Compound  Space group  System  Method  Remark  Enthalpy of formation [eV/atom]  experiment
La4PdAuSn8  Cm  -  MACE-MPA-0 (machine-learned potential)  -  -0.70  -
Ti5Co4Al  P4/mmm, #123  -  r2SCAN  -  -0.42  -
Ti5Ru4Al  P4/mmm, #123  -  r2SCAN+rVV10  -  -0.74  -
Ti2VMoSe8  Pmm2, #25  -  BEEF-vdW  doubtful: it includes the strain energy of another functional's geometry  -0.78  -
SrC2 (strontium carbide)  P-1, #2  P-1 starting geometry (form 2)  PBEsol  -  0.08  SrC2 (tetragonal, I4/mmm): formation enthalpy = -84.5 kJ/mol (298 K)
C10H10F6IN2P  C2/m, #12  -  SOGGA  doubtful: it includes the strain energy of another functional's geometry  -0.67  -
BaPtP6  C2/m  -  vdW-DF  -  -0.53  -
Mg2Co3Ga  R-3m, #166  -  MS-PBEl  -  -0.23  -
YAu3B2  P6/mmm, #191  -  r2SCAN+rVV10  doubtful: it includes the strain energy of another functional's geometry  0.14  -
Mn2VGa3  P4/mmm, #123  -  r2SCAN  -  -0.24  -
SrRh2SiGe  Cm, #8  -  vdW-DF-cx  doubtful: it includes the strain energy of another functional's geometry  -0.85  -
YbMn2Ge2  I4/mmm  -  MS-B86bl  not the ground state  -0.46  -
InCu2SnBi  C2/m, #12  -  MACE-MPA-0 (machine-learned potential)  -  0.07  -
lithium niobate-type magnesium titanate  -  -  r2SCAN  -  -3.22  MgTiO3 (R-3): formation enthalpy = -1570 kJ/mol (298 K, Kubaschewski's thermochemical tables)
Pt8Al  I4/mmm, #139  -  PBEsol  -  -0.33  -
Mg2CdGeO4  Cm, #8  -  rev-vdW-DF2  -  -1.78  -
Zr4AuAsO2  P-6m2, #187  -  PBEsol  -  -1.64  -
Ti3Nb3Pt2  Pmm2, #25  -  PET-OMat-S (machine-learned potential)  -  -0.55  -
Sn2CdS3  Cmmm, #65  ordered variant in Cmmm  PBEsol  -  -0.48  -
SnPb2Si13  P-42m, #111  -  vdW-DF-cx  doubtful: it includes the strain energy of another functional's geometry  0.20  -
CsVI6  F-43m, #216  -  LDA  -  -1.24  -
CrMg6  Fm-3m, #225  -  PBEsol  not the ground state  0.31  -
HfTiMo2Si8  P2, #3  -  PBEsol  -  -0.56  -
Ca3MgZn2N2P2  Pm, #6  -  LDA  doubtful: it includes the strain energy of another functional's geometry  -0.91  -
TaSiGe  P3112, #151  -  SCAN  doubtful: it includes the strain energy of another functional's geometry  -0.30  -
CsLaCdCl6  P312  -  MS2  doubtful: it includes the strain energy of another functional's geometry  -2.02  -
In5AsSb4  R3m, #160  -  PET-MAD-S 1.6 (machine-learned potential)  -  -0.25  -
MgZn3C4N8  R-3m, #166  -  LDA  doubtful: it includes the strain energy of another functional's geometry  -0.32  -
LiNbS3  R-3, #148  -  r2SCAN  -  -1.20  -
C4H10N4Se2  P21/c  -  r2SCAN+D3(BJ)  -  -0.13  -
Ni2Cu7  Immm, #71  -  r2SCAN+rVV10  doubtful: it includes the strain energy of another functional's geometry  0.02  -
PdAu5Ag4  Cmmm  -  r2SCAN  -  -0.08  -